{"compound": "VOCl", "space_group": "Pmmn", "method": "rev-vdW-DF2", "D(E) averaged from about 0.2 eV below to about 0.2 eV above E_F [states/eV per atom]": 0.787, "spin polarization near the Fermi level [%]": 100, "maximum local spin moment [μB]": 1.869, "lab value": "ordered moment 1.3 μB (for V, roughly, at 2 K, by neutron diffraction, on a powder)"}